Computed values

| compound | space group | system | theory | remark | result | experimental value |
|---|---|---|---|---|---|---|
| CaFe2PAs | I4mm | - | LDA | doubtful: it includes the strain energy of another functional's geometry | formation energy -0.8 eV atom⁻¹ | - |
| Pt₃Ni₃GeSi₂ | Pm, No. 6 | - | GGA-PBEsol | - | average first-shell bond length around the Pt site 2.683 Å | - |
| TiSiC₂ | P6₃mc, No. 186 | +1.5% biaxial strain in the (0001) plane | mBJ | - | calculated smallest valence-to-conduction band gap at the same k-point 1.315 eV | - |
| rock-salt InN | Fm-3m | - | RPBE | without LO-TO splitting | highest phonon wavenumber at q = 0 (without LO–TO splitting) 250 cm⁻¹ | InN (F-43m): highest zone-centre phonon 457 cm⁻¹ (film, Raman scattering) |
| CrVO₃ (chromium vanadium oxide) | R3c, No. 161 | - | r²SCAN | doubtful: two programs disagree under PBEsol | mass per unit volume 5.025 g/cm^3; ⟨d_NN⟩ 1.971 Å; cell parameter a 5.031 Å; c-axis lattice parameter 13.65 Å; mean distance between the chromium site and the 6 closest atoms 2.010 Å | - |
| ordered Al₀.₅Ga₀.₅As | P3m1, No. 156 | - | RPBE | - | calculated smallest valence-to-conduction band gap at the same k-point 0.569 eV | - |
| Sc₅Al₂N₇ (scandium aluminum nitride) | R3̄m, No. 166 | - | PET-OMat-S (machine-learned potential) | - | volume 11 Å³/atom | - |
| ordered Mg₀.₇₅Zn₀.₂₅O | Pm3̄m, No. 221 | - | LDA | - | lowest zone-centre optic mode frequency (negative when imaginary) 187.2 cm⁻¹; orientationally averaged electronic relative permittivity ε_r,∞ 3.700 | - |
| V2S5 | I4/mmm | - | r²SCAN | - | formation energy -0.4 eV atom⁻¹ | - |
| TaNbO5 | Cm | - | r²SCAN | - | cell parameter a 8.370 Å; lattice parameter b 6.813 Å; c-axis lattice parameter 5.459 Å; mass per unit volume 4.852 g/cm^3; ⟨d_NN⟩ 1.861 Å; β angle of the conventional unit cell 128.9 ° | - |
| RbHg₂BO₃F₂ | R32, No. 155 | - | HSE06@PBE | - | calculated bandgap 2.5 eV | - |
| PbSiCSn | R3m, No. 160 | - | SCAN | doubtful: it includes the strain energy of another functional's geometry | formation energy 0.2 eV atom⁻¹ | - |